AgFeLiTe₂ (space group C2/m, #12), P = 3 GPa
functional: LDA
remark: not the ground state
density of states within about 0.2 eV of the Fermi level: 1.024 states/eV per atom
spin polarisation near the Fermi level: -70.44 %
largest spin moment on one atom: 2.667 μB

AgCo (space group P3m1, #156), -0.5% biaxial strain parallel to (0001)
functional: PBEsol
density of states within about 0.2 eV of the Fermi level: 0.542 states/eV per atom
mean Fermi velocity: 5.059 10⁵ m/s
spin polarisation near the Fermi level: -45.23 %
largest spin moment on one atom: 1.772 μB
energy relative to the unstrained cell: 0.763 meV/atom
mean in-plane stress, positive in tension: -1.702 GPa

FePd (iron palladium) (space group Pm3̄m, #221), P = 3 GPa
functional: r2SCAN
remark: not the ground state
density of states within about 0.2 eV of the Fermi level: 1.042 states/eV per atom
mean Fermi velocity: 3.360 10⁵ m/s
spin polarisation near the Fermi level: -76.90 %
largest spin moment on one atom: 3.281 μB
experiment: FePd (P4/mmm) at ambient pressure: ordered moment = 3.01 μB (for Fe, extrapolated from room temperature to 0 K, by neutron diffraction)

Ag₇In₃ (space group P3m1, #156), -2.25% biaxial strain parallel to (0001)
functional: PBE+D3(BJ)+SOC
density of states within about 0.2 eV of the Fermi level: 0.320 states/eV per atom

Ni2AsSb (space group P-6m2), at 8 GPa
functional: r²SCAN+SOC
density of states within about 0.2 eV of the Fermi level: 0.393 states/eV per atom
mean Fermi velocity: 6.644 10⁵ m/s

Hf3TiN4 (space group Pm-3m), on the lattice of Hf3ZrN4
functional: LDA
density of states within about 0.2 eV of the Fermi level: 0.393 states/eV per atom

GePb (space group F4̄3m, #216), cell parameters taken from SnGe
functional: PBEsol
density of states within about 0.2 eV of the Fermi level: 0.123 states/eV per atom

Co2HfSi2 (space group I4/mmm)
functional: LDA
density of states within about 0.2 eV of the Fermi level: 0.497 states/eV per atom

MAX-phase GaNV₂, uniaxially strained by +2% along [0001], zero transverse strain
functional: AM05
density of states within about 0.2 eV of the Fermi level: 0.803 states/eV per atom

CrSe₂ (chromium diselenide), ultrathin sheet, +1% in-plane uniaxial strain perpendicular to the shortest lattice vector
functional: PBE
density of states within about 0.2 eV of the Fermi level: 0.777 states/eV per atom
spin polarisation near the Fermi level: 85.02 %
largest spin moment on one atom: 2.361 μB
energy relative to the unstrained cell: 0.541 meV/atom
uniaxial stress, positive in tension: 0.496 N/m

Ge₃Pd₂Pt₄ (space group Amm2, #38)
functional: optB88-vdW
density of states within about 0.2 eV of the Fermi level: 0.268 states/eV per atom

PdNiGe2 (space group Pmn21), +1.5% biaxial strain in the (001) plane
functional: r2SCAN
density of states within about 0.2 eV of the Fermi level: 0.293 states/eV per atom
energy relative to the unstrained cell: 3.839 meV/atom
mean in-plane stress, positive in tension: 2.783 GPa

Pb2TiMoO6 (space group P4/mmm), on the lattice of Ba2TiMoO6
functional: PBE
density of states within about 0.2 eV of the Fermi level: 0.323 states/eV per atom

NbS₄W (space group P6̄m2, #187), strained +1.12% in shear between [11̄00] and [112̄0]
functional: PBE
density of states within about 0.2 eV of the Fermi level: 0.420 states/eV per atom

Ge₄SiSn₅ (space group R3m, #160)
functional: AM05
density of states within about 0.2 eV of the Fermi level: 0.129 states/eV per atom

AgTa₃W₄ (space group Pm, #6)
functional: revPBE
density of states within about 0.2 eV of the Fermi level: 0.717 states/eV per atom

W2Ta (space group Fmmm), on the lattice of W2Mo
functional: MS2
density of states within about 0.2 eV of the Fermi level: 0.428 states/eV per atom
mean Fermi velocity: 8.065 10⁵ m/s

SiTa (space group Fm3̄m, #225)
functional: PBE
density of states within about 0.2 eV of the Fermi level: 0.592 states/eV per atom
mean Fermi velocity: 6.391 10⁵ m/s

SrHfP2 (space group R-3m), at 1.5 GPa
functional: WC
density of states within about 0.2 eV of the Fermi level: 0.155 states/eV per atom
mean Fermi velocity: 6.073 10⁵ m/s

WN (tungsten mononitride) (space group P6₃mc, #186)
functional: r2SCAN
density of states within about 0.2 eV of the Fermi level: 0.648 states/eV per atom
mean Fermi velocity: 4.145 10⁵ m/s

La2NiSiSe6 (space group P4/mmm), at 5 GPa
functional: PBEsol
density of states within about 0.2 eV of the Fermi level: 0.396 states/eV per atom

Ag₂Sc (space group P6/mmm, #191), P = 3 GPa
functional: WC
density of states within about 0.2 eV of the Fermi level: 0.938 states/eV per atom
mean Fermi velocity: 4.096 10⁵ m/s

C₂PbSi (space group Pmm2, #25), P = 1 GPa
functional: revTPSS
density of states within about 0.2 eV of the Fermi level: 0.303 states/eV per atom
mean Fermi velocity: 8.279 10⁵ m/s

CoGe (space group R-3m), +1% biaxial strain in the (11-20) plane
functional: LDA (VWN)
density of states within about 0.2 eV of the Fermi level: 0.934 states/eV per atom
mean Fermi velocity: 3.161 10⁵ m/s
largest spin moment on one atom: 0.001 μB

AgAl₃Cu₂ (space group Fmm2, #42), -0.8% biaxial strain parallel to (001)
functional: r2SCAN
density of states within about 0.2 eV of the Fermi level: 0.284 states/eV per atom
energy relative to the unstrained cell: 0.956 meV/atom
mean in-plane stress, positive in tension: -1.312 GPa

CGe₂Mn₂Y (space group P4/mmm, #123)
functional: PBEsol
density of states within about 0.2 eV of the Fermi level: 0.676 states/eV per atom
spin polarisation near the Fermi level: -24.86 %
largest spin moment on one atom: 0.553 μB

Hf3Zr2C5 (space group R-3m), +3.6% shear strain between [0001] and [1-100]
functional: PBEsol
density of states within about 0.2 eV of the Fermi level: 0.144 states/eV per atom
energy relative to the unstrained cell: 9.881 meV/atom
shear stress: 7.180 GPa

GeSi₃W₂ (space group Amm2, #38), +3% (100) biaxial strain, out-of-plane dimension fixed
functional: PBE+SOC
density of states within about 0.2 eV of the Fermi level: 0.159 states/eV per atom

HfMoN₂ (space group P6̄m2, #187), +2% (0001) biaxial strain, out-of-plane dimension fixed
functional: BLYP
density of states within about 0.2 eV of the Fermi level: 0.690 states/eV per atom

Al₂Ti (space group Cmcm, #63)
functional: PBEsol
density of states within about 0.2 eV of the Fermi level: 0.719 states/eV per atom
Drude plasma energy (mean over directions): 3.605 eV
resistivity times mean free path, ρλ (mean over directions): 13.70 10⁻¹⁶ Ω m²

HfMoSe₂Te₂, ultrathin sheet
functional: AM05
density of states within about 0.2 eV of the Fermi level: 0.601 states/eV per atom
largest spin moment on one atom: 0.001 μB

TiPtSe2Te2 (space group Pm)
functional: WC
remark: doubtful
density of states within about 0.2 eV of the Fermi level: 0.215 states/eV per atom